A (100) slab of Cu1 Na1 S3 Ti1 (Pnma) was studied in r2SCAN, where its surface energy equals 0.4 J/m^2.

ordered Ge0.5Si0.5S2 (I-4) was studied in HSE06, where its calculated smallest valence-to-conduction band separation at the same k-point equals 3.78 eV and its calculated band gap with SOC equals 3.45 eV.

Within r²SCAN+U, Al1 O9 V3 (C2/c) is found to have an E_f of -2.5 eV per atom.

Within r2SCAN, the (101) surface of In3Al8Sb12As (P1) is found to have a surface energy of 0.5 J/m^2.

C1 Mn1 N2 (R-3m) was studied in r²SCAN+rVV10, where its E_f equals -0.3 eV per atom.

Within r²SCAN+rVV10, Al4 Ge2 Ni1 Sc2 (I4/mmm) is found to have an E_f of -0.6 eV per atom.

Ta2GaC MAX phase was studied in r2SCAN, where its E_f equals -0.6 eV per atom.

Within HSE06, Dy3 Ga1 O6 (Cmc21) (remark: 4f levels left out) is found to have a calculated smallest valence-to-conduction band separation at the same k-point of 5.46 eV and a calculated band gap with SOC of 5.32 eV.

P6 Ta5 (P63/mcm) (spin polarization neglected) was studied in r2SCAN, where its D_calc equals 9.78 g/cm³, its cohesive energy of the solid equals 6.09 eV per atom and its total DOS at the Fermi energy equals 0.31 per eV per atom.

Within r2SCAN, high-temperature clinoenstatite (MgSiO3) (C2/c) is found to have a Wulff shape elongation of 1.34, an ECS flatness of 1.14, a percentage of total facet area from the dominant form in the equilibrium morphology of 56 %, an area-averaged γ of the equilibrium crystal shape (ECS) of 1.26 J/m^2, an E_form (5 nm NP) of -2.947 eV per atom and an equilibrium morphology sphericity of 0.886.

Within r2SCAN, a (20-25) slab of Ir3 Mg2 Si1 (R-3m) is found to have a workfunction of 4.2 eV.

Within r2SCAN, a (10-10) slab of ordered Zr0.5Ti1.5InN (P3m1) is found to have a surface energy of 1.5 J/m^2.

Within r2SCAN, tetragonal LaVO4 (remark: without LO-TO splitting) is found to have a highest optical phonon frequency at Γ of 884 cm^-1. Experiment gives LaVO4 (monazite, P21/c) a highest zone-centre phonon of 881 cm⁻¹ (infrared).

Ag2 Si1 Te4 Zn1 (I-4) was studied in HSE06, where its cell volume per atom equals 30 Å³/atom.

Within r2SCAN, Cu18 Na1 P18 Sr17 (P-3m1) is found to have a shear modulus of elasticity of 50 GPa and a Young modulus of 122 GPa.

Within r²SCAN+rVV10, LiMgVO4 (Cmcm) is found to have an E_f of -2.8 eV per atom.